compound	symmetry	case	functional	remark	result	measured
K2NaInP2	C2/c	neutral H interstitial, 24-atom cell	AM05	-	calculated width of the largest electronic gap close to EF 1.128 eV; calculated HOMO-LUMO energy gap ΔEHL 0.000 eV	-
stibnite Sb2S3	Pnma	Cd substituting for Sb (3-fold site), 1 in 16	r2SCAN+D3(BJ)	-	calculated width of the largest electronic gap close to EF 1.385 eV; calculated HOMO-LUMO energy gap ΔEHL 0.000 eV	undoped Sb2S3 (orthorhombic stibnite, Pnma): band gap 1.7 eV (single crystal, optical absorption)
magnesium orthovanadate (Mg3V2O8)	Cmce	point defect Pt_V, substituted fraction x = 1/4	r²SCAN	-	calculated width of the largest electronic gap close to EF 1.351 eV; calculated HOMO-LUMO energy gap ΔEHL 1.351 eV	undoped Mg3V2O8 (Cmce): optical gap 3.85 eV (fundamental absorption boundary, optical absorption)
TiO2-II	Pbcn	As substituting for Ti, 1 in 8	PBEsol	-	calculated width of the largest electronic gap close to EF 1.939 eV; calculated HOMO-LUMO energy gap ΔEHL 0.000 eV	TiO2 (Pbcn): band gap 3.18 eV (powder, nanostructure, valence-loss EELS and UV-VIS diffuse reflectance)
CaCsHF2	P4/mmm	point defect Sr_Cs, substituted fraction x = 1/8	HSE06	doubtful: the moment doesn't fit the electron count, so bands are partly filled on this k-mesh	calculated width of the largest electronic gap close to EF 4.761 eV; calculated HOMO-LUMO energy gap ΔEHL 0.000 eV; net spin magnetic moment per cell 0.750 μB; maximum spin magnetic moment on a single atom 0.040 μB	-
GeSe	-	Al substituting for Ge in a sheet, 3.7% Al	HSE06	-	calculated width of the largest electronic gap close to EF 1.817 eV; calculated HOMO-LUMO energy gap ΔEHL 1.817 eV; net spin magnetic moment per cell 1 μB; maximum spin magnetic moment on a single atom 0.180 μB	-
Zn3Hg3S4Se2	Pmm2	point defect Li_Zn (site 3 of 3), substituted fraction x = 1/6	HSE06	-	calculated width of the largest electronic gap close to EF 1.217 eV; calculated HOMO-LUMO energy gap ΔEHL 0.000 eV	-
Sr3Li4Ge2N6	C2/m	point defect V_Ge[0], 45-atom simulation cell	r2SCAN+D3(BJ)-ATM	-	calculated width of the largest electronic gap close to EF 1.292 eV; calculated HOMO-LUMO energy gap ΔEHL 0.000 eV	-
Al2Ga2AsSb3	C2	point defect Si_As, substituted fraction x = 1/4	HSE06	-	calculated width of the largest electronic gap close to EF 1.115 eV; calculated HOMO-LUMO energy gap ΔEHL 0.000 eV	-
barium gadolinium oxide BaGd2O4	Fd-3m	point defect Ba_i[0], 28-atom simulation cell	HSE06	doubtful: a label or description may not fit the structure that was computed	calculated width of the largest electronic gap close to EF 3.386 eV	-
rock-salt PbTe	Fm-3m	Ta substituting for Pb, 1 in 16	LDA	doubtful: the moment doesn't fit the electron count, so bands are partly filled on this k-mesh	calculated width of the largest electronic gap close to EF 0.867 eV; calculated HOMO-LUMO energy gap ΔEHL 0.000 eV	undoped PbTe (cubic, Fm-3m): band gap 0.29 eV (300 K)
rubidium potassium cadmium phosphide Rb2K2CdP2	R-3m	point defect Sr_Rb, substituted fraction x = 1/8	r²SCAN	doubtful: the moment doesn't fit the electron count, so bands are partly filled on this k-mesh	calculated width of the largest electronic gap close to EF 0.733 eV; calculated HOMO-LUMO energy gap ΔEHL 0.000 eV	-
AlCuSSe	Cc	-	HSE06	-	calculated width of the largest electronic gap close to EF 2.699 eV; calculated HOMO-LUMO energy gap ΔEHL 2.699 eV	-
scandium gallium aluminum nitride ScGaAlN3	P63mc	-	HSE06	-	calculated width of the largest electronic gap close to EF 4.206 eV; calculated HOMO-LUMO energy gap ΔEHL 4.206 eV	-
rubidium chloride RbCl3	P-1	point defect Se_Cl (site 2 of 3), substituted fraction x = 1/18	HSE06	-	calculated width of the largest electronic gap close to EF 1.753 eV; calculated HOMO-LUMO energy gap ΔEHL 1.753 eV; net spin magnetic moment per cell 1 μB; maximum spin magnetic moment on a single atom 0.485 μB	-
LiNbO3-type ZnTiO3	R3c	Ca substituting for Zn, 1 in 8	TASK	-	calculated width of the largest electronic gap close to EF 3.634 eV; calculated HOMO-LUMO energy gap ΔEHL 3.634 eV	undoped ZnTiO3 (R-3): band gap 3.1 eV
Al2Ga2PAs3	Cm	point defect Se_As (site 4 of 4), substituted fraction x = 1/12	r²SCAN	-	calculated width of the largest electronic gap close to EF 1.650 eV; calculated HOMO-LUMO energy gap ΔEHL 0.000 eV	-
lithium barium calcium phosphide Li2BaCaP2	P-3m1	-	LDA	-	calculated width of the largest electronic gap close to EF 0.588 eV; calculated HOMO-LUMO energy gap ΔEHL 0.588 eV	-
hexagonal moly disilicide	-	vanadium replacing Mo, substituted fraction x = 1/9	HSE06	-	calculated width of the largest electronic gap close to EF 0.371 eV; calculated HOMO-LUMO energy gap ΔEHL 0.000 eV	-
sodium hexafluorogallate (Na3GaF6)	R-3	-	r²SCAN	-	calculated width of the largest electronic gap close to EF 7.120 eV; calculated HOMO-LUMO energy gap ΔEHL 7.120 eV	-
GeSi5	C2	-	rSCAN	-	calculated width of the largest electronic gap close to EF 0.681 eV; calculated HOMO-LUMO energy gap ΔEHL 0.681 eV	-
scheelite-type barium molybdate(VI)	I41/a	point defect Na_Ba, substituted fraction x = 1/4	mBJ	-	calculated width of the largest electronic gap close to EF 3.847 eV; calculated HOMO-LUMO energy gap ΔEHL 0.172 eV	undoped BaMoO4 (scheelite, I41/a): optical gap 4.47 eV (powder, ball-milled 30 min at 850 rpm, crystallite size 27 nm, UV-Vis absorption)
BaB2GeO6	R-3	-	TASK	-	calculated width of the largest electronic gap close to EF 5.874 eV; calculated HOMO-LUMO energy gap ΔEHL 5.874 eV	-
dipotassium sulfite (K2SO3)	P-3m1	-	HSE06	-	calculated width of the largest electronic gap close to EF 6.372 eV; calculated HOMO-LUMO energy gap ΔEHL 6.372 eV	-
Cs2AgAuCl2Br4	I4/mmm	-	DD-r2SCANH	-	calculated width of the largest electronic gap close to EF 1.693 eV; calculated HOMO-LUMO energy gap ΔEHL 1.485 eV	-
Ga4AlAs5	I-4m2	-	HSE06	-	calculated width of the largest electronic gap close to EF 1.593 eV; calculated HOMO-LUMO energy gap ΔEHL 1.593 eV	Al0.2Ga0.8As (alloy, F-43m): band gap 1.76 eV (film, low temperature, -400 mV bias, photocurrent onset)
GaAl2PSb2	P3m1	S substituting for P (next to 3 Al and 1 Ga), 1 in 6	HSE06	-	calculated width of the largest electronic gap close to EF 0.265 eV; calculated HOMO-LUMO energy gap ΔEHL 0.000 eV	-
Cu2SrB2O6	I4/mcm	point defect Sb_Cu, substituted fraction x = 1/8	HSE06	not the ground state; doubtful	calculated width of the largest electronic gap close to EF 1.705 eV	-
GaIn3TeSe3	Pmn21	point defect Ga_i[0], 32-atom simulation cell	OFR2	-	calculated width of the largest electronic gap close to EF 0.741 eV; calculated HOMO-LUMO energy gap ΔEHL 0.000 eV	-
Zn2HgSSe2	P3m1	point defect Ga_Hg, substituted fraction x = 1/4	HSE06	-	calculated width of the largest electronic gap close to EF 1.162 eV; calculated HOMO-LUMO energy gap ΔEHL 0.000 eV	-
GaBP2	Pm	neutral Li interstitial, 24-atom cell	PBEsol	-	calculated width of the largest electronic gap close to EF 0.367 eV; calculated HOMO-LUMO energy gap ΔEHL 0.000 eV	-
FeCuBr2I2	P1	point defect Se_I (site 1 of 2), substituted fraction x = 1/8	r2SCAN+rVV10	doubtful: the run may have ended in a false, metastable or unconverged electronic or spin state	calculated width of the largest electronic gap close to EF 0.559 eV; calculated HOMO-LUMO energy gap ΔEHL 0.239 eV	-